Computed values

We ran r2SCAN meta-GGA on LuPdAl (space group P-62m) and found that its ΔEf is -0.91 eV per atom. We ran r²SCAN+D3(BJ)-ATM on Cu2CdSiS3Se (space group Cm) and found that its ΔEf is -0.63 eV per atom. When Y3Co2Ni (space group P4/mmm) is calculated with DFT-LDA (remark: doubtful: it includes the strain energy of another functional's geometry), the ΔEf is -0.11 eV per atom. When In5NP3As (space group R3m) is calculated with r2SCAN meta-GGA, the ΔEf is -0.20 eV per atom. When Hg4Mg8TeS7Se4 (space group P3m1) is calculated with r2SCAN meta-GGA (remark: doubtful: it includes the strain energy of another functional's geometry), the ΔEf is -1.09 eV per atom. We ran DFT-LDA on a sheet of Na2PdCl6 (space group R-3) (1 layer) (remark: doubtful: it includes the strain energy of another functional's geometry) and found that its ΔEf is -1.24 eV per atom. We ran SevenNet-0 (machine-learned potential) on BaCaCoNaN (space group Imma) and found that its ΔEf is -0.13 eV per atom. When YbPb (space group P4/mmm) is calculated with DFT-LDA (remark: doubtful: it includes the strain energy of another functional's geometry), the ΔEf is -0.60 eV per atom. Experimentally, it has a formation enthalpy of -116.9 kJ/mol (298 K, Knudsen effusion mass spectrometry). We ran SCAN on K2Sn3Te5 (space group C2/m) (remark: doubtful: it includes the strain energy of another functional's geometry) and found that its ΔEf is -0.53 eV per atom. We ran GGA-PBEsol on Ti2Ni (space group Cmcm) and found that its ΔEf is -0.30 eV per atom. When Ti2Ni (Fd-3m) is measured, the formation enthalpy is -75.9 kJ/mol (solution calorimetry in liquid Al). We ran PET-OMat-S (machine-learned potential) on Hf3IrAl3Si2 (space group P-62m) and found that its ΔEf is -0.73 eV per atom. When BaLa3 (space group R-3m) is calculated with PET-OMAD-S (machine-learned potential), the ΔEf is 0.11 eV per atom. When orthorhombic EuCoO3 is calculated with GGA-PBEsol, the ΔEf is -2.08 eV per atom. When Au2CuSn3 (space group P6322) is calculated with r2SCAN meta-GGA, the ΔEf is -0.08 eV per atom. We ran r²SCAN+rVV10 on Ru7Rh2Pt (space group P-6m2) (remark: doubtful: it includes the strain energy of another functional's geometry) and found that its ΔEf is 0.01 eV per atom. We ran r2SCAN meta-GGA on Zr6CN5 (space group C2/m) and found that its ΔEf is -1.87 eV per atom. We ran r²SCAN+SOC on TiIn2 (space group Cmmm) and found that its ΔEf is -0.17 eV per atom. We ran LAK on ZrTiO4 (space group P2/c) (remark: doubtful: it includes the strain energy of another functional's geometry) and found that its ΔEf is -3.59 eV per atom. In the lab, ZrTiO4 (Pbcn) shows a formation enthalpy of -2024.1 kJ/mol (298 K). We ran rVV10 on a free-standing 2D crystal of Ta2Te2Se (space group C2/m) (number of layers: 1) and found that its ΔEf is -0.29 eV per atom. We ran HSE06 hybrid DFT on RhPtGe (space group F-43m) (remark: doubtful: it includes the strain energy of another functional's geometry) and found that its ΔEf is -0.65 eV per atom. When Ir4YBiO12 (space group C2/m) is calculated with HSE06 hybrid DFT (remark: doubtful: the cell isn't fully relaxed), the ΔEf is -1.12 eV per atom. When a free-standing 2D crystal of PtSe2Br2 (space group C2/m) (number of layers: 1) is calculated with optB88-vdW (remark: doubtful: it includes the strain energy of another functional's geometry), the ΔEf is -0.38 eV per atom. We ran GGA-PBEsol on Ga6Al2AsSb7 (space group Cm) and found that its ΔEf is -0.13 eV per atom. When Pt6Zn8Al (space group R-3) is calculated with HSE06 hybrid DFT (remark: doubtful: it includes the strain energy of another functional's geometry), the ΔEf is -0.59 eV per atom. We ran GGA-PBEsol on Ti10B5CSi4 (space group Pm) and found that its ΔEf is -0.58 eV per atom. We ran SCAN on Sn3Ge5S3Te5 (space group Pm) (remark: doubtful: it includes the strain energy of another functional's geometry) and found that its ΔEf is -0.15 eV per atom. When TiAs (space group P213) is calculated with r²SCAN+SOC (remark: doubtful: it includes the strain energy of another functional's geometry), the ΔEf is -0.92 eV per atom. In the lab, TiAs (P63/mmc) shows a formation enthalpy of -35.8 kcal/mol (298 K). When Sn2SiSe2S2 (space group Cm) is calculated with PET-OMAD-S (machine-learned potential), the ΔEf is -0.46 eV per atom. When Co2B (space group I4/mcm) is calculated with MS-PBEl (remark: doubtful: it includes the strain energy of another functional's geometry), the ΔEf is -0.24 eV per atom. When Ba2Cu2Cd2S5 (space group C2/m) is calculated with MACE-MPA-0 (machine-learned potential), the ΔEf is -1.03 eV per atom. When SrCaNCl (space group R3m) is calculated with HSE06 hybrid DFT, the ΔEf is -1.53 eV per atom. We ran MS-PBEl on Nb5Pd2 (space group I4/mmm) (remark: doubtful: it includes the strain energy of another functional's geometry) and found that its ΔEf is -0.21 eV per atom.